Calculated properties

| Compound | Space group | Case | Functional | Result | expt. |
|---|---|---|---|---|---|
| tetragonal Ni2TaZrGe4 | No. 99 | strained +3.6% in shear between [001] and [100] | r2SCAN | nearest-neighbor distance averaged over all atoms 2.511 Å; shortest Ge nearest-neighbour distance 2.331 Å; longest Ge–neighbour distance in the first coordination sphere 2.913 Å | - |
| trigonal silver aluminium sulfide | No. 156 | - | PBEsol | atomic volume 18 Å3/atom | volume = 18.14 Å³/atom (diffraction) |